{"compound": "Al2Se2BrCl", "space_group": "Cm", "method": "r2SCAN+rVV10", "volume [Å³ per atom]": 27}
{"compound": "Ta2Mn3Sn", "space_group": "P63/mmc", "method": "r2SCAN meta-GGA", "volume [Å³ per atom]": 16}
{"compound": "NbPdSi", "space_group": "Pnma", "method": "r2SCAN meta-GGA", "volume [Å³ per atom]": 15}
{"compound": "Pd5CuAl6", "space_group": "Cmmm", "method": "r2SCAN meta-GGA", "volume [Å³ per atom]": 14}
{"compound": "K2WF6", "space_group": "C2/m", "method": "r2SCAN+U", "volume [Å³ per atom]": 15}
{"compound": "ZnGa5Al2", "space_group": "P-1", "method": "r2SCAN meta-GGA", "volume [Å³ per atom]": 17}
{"compound": "BaYAlS4", "space_group": "P21/m", "method": "r2SCAN+rVV10", "volume [Å³ per atom]": 24}
{"compound": "La2Pd4ZnSb3", "space_group": "P-4m2", "method": "r2SCAN meta-GGA", "volume [Å³ per atom]": 22}
{"compound": "HoAl3(BO3)4", "space_group": "R32", "lab value": "volume 9.00 Å³/atom (100 K, diffraction)", "method": "r2SCAN meta-GGA", "volume [Å³ per atom]": 9}
{"compound": "Cr4GaSnN2", "space_group": "P-6m2", "method": "r2SCAN meta-GGA", "volume [Å³ per atom]": 13}
{"compound": "Na3Pb2TaSe6", "space_group": "C2/m", "method": "r2SCAN+rVV10", "volume [Å³ per atom]": 25}
{"compound": "Zr2Ni9Ga", "space_group": "P4/mmm", "method": "r2SCAN meta-GGA", "volume [Å³ per atom]": 12}
{"compound": "BaAlNbO5", "space_group": "C2/c", "method": "r2SCAN meta-GGA", "volume [Å³ per atom]": 14}
{"compound": "Au2CuAl", "space_group": "C2/m", "method": "r2SCAN meta-GGA", "volume [Å³ per atom]": 15}
{"compound": "BaV2O5", "space_group": "Pmmn", "method": "r2SCAN+U", "volume [Å³ per atom]": 15}
{"compound": "La2Rh3Sb2", "space_group": "I213", "method": "r2SCAN meta-GGA", "volume [Å³ per atom]": 24}
{"compound": "Ni3Pt2", "space_group": "P-1", "method": "r2SCAN meta-GGA", "volume [Å³ per atom]": 13}
{"compound": "BaSn2Ge2", "space_group": "I4/mmm", "method": "r2SCAN meta-GGA", "volume [Å³ per atom]": 29}
{"compound": "CsRb2CrH6", "space_group": "Fm-3m", "method": "r2SCAN meta-GGA", "volume [Å³ per atom]": 19}
{"compound": "Pd15InSn4", "space_group": "P4/mmm", "method": "r2SCAN meta-GGA", "volume [Å³ per atom]": 16}
{"compound": "SrPdF6", "space_group": "R-3m", "method": "r2SCAN meta-GGA", "volume [Å³ per atom]": 13}
{"compound": "Pb2FeO2BrCl", "space_group": "Cm", "method": "r2SCAN+U+rVV10", "volume [Å³ per atom]": 21}
{"compound": "Li2CoP4O12", "space_group": "C2/c", "method": "r2SCAN+U", "volume [Å³ per atom]": 13}
{"compound": "EuCd2As2", "space_group": "P-3m1", "method": "r2SCAN+rVV10", "volume [Å³ per atom]": 25}
{"compound": "Cu3Au12In", "space_group": "P4/mmm", "method": "r2SCAN meta-GGA", "volume [Å³ per atom]": 17}
{"compound": "Rb2NaMg2H7", "space_group": "I4/mmm", "method": "r2SCAN meta-GGA", "volume [Å³ per atom]": 15}
{"compound": "K2Cd2F7", "space_group": "Cmmm", "method": "r2SCAN meta-GGA", "volume [Å³ per atom]": 16}
{"compound": "In6SnBi", "space_group": "P4/mmm", "method": "r2SCAN meta-GGA", "volume [Å³ per atom]": 27}
{"compound": "HoYAc2O6", "space_group": "P21/c", "method": "r2SCAN meta-GGA", "volume [Å³ per atom]": 16}
{"compound": "K2UTe2Se", "space_group": "C2/m", "method": "r2SCAN+rVV10", "volume [Å³ per atom]": 35}
{"compound": "C16H10BrNO4", "space_group": "P-1", "method": "r2SCAN+rVV10", "volume [Å³ per atom]": 10}
{"compound": "Hf4Pd3Pt", "space_group": "Pm", "method": "r2SCAN meta-GGA", "volume [Å³ per atom]": 19}